Simulation summary

formula & space group & case & theory & remark & calculated smallest direct gap [eV] & lab value \\
\hline
barium lead tin oxide (BaPb2Sn3O9) & P4/mmm, No. 123 & +4.5% uniaxial strain parallel to [110] & r²SCAN+rVV10 & - & 2.025 & - \\
CsAu & Pm-3m & - & PBE0 & - & 2.210 & - \\
AsP & - & sheet, +1.5% biaxial strain in its plane & PBE+D3 & - & 0.908 & - \\
ellisite (Tl3AsS3) & - & - & HSEsol & - & 1.653 & - \\
titanium oxide (TiO2) & P3_221, No. 154 & keeping the SnO2 lattice & HSE03 & - & 5.019 & unstrained TiO2 (anatase, I41/amd): smallest direct gap 3.5 eV \\
rutile FeF2 & P42/mnm & +1% biaxial strain in the (001) plane & PBEsol & - & 0.205 & - \\
tungsten molybdenum selenide (WMoSe4) & Pmma, No. 51 & ε_biax = +2% in the (100) plane & PBE+D3(BJ) & - & 1.165 & unstrained WMoSe4 (alloy, P63/mmc): smallest direct gap 1.56 eV (optical absorption at room temperature) \\
cesium telluride (Cs2Te) & Pnma, No. 62 & - & r²SCAN+rVV10 & - & 2.322 & band gap 3.3 eV \\
PbSnSTe & C2/m & -1% uniaxial strain along [010] & PBE & doubtful: the gap is so narrow that the bands may be crossed or inverted & 0.138 & - \\
BaHg2Si2Se7 & Pc & - & PBEsol & - & 1.060 & - \\
BAs & - & 2D sheet & HSEsol & - & 1.163 & - \\
zinc scandium lead oxide (ZnSc2PbO6) & P-6m2, No. 187 & - & PBE+U & doubtful: the gap is so narrow that the bands may be crossed or inverted & 0.769 & - \\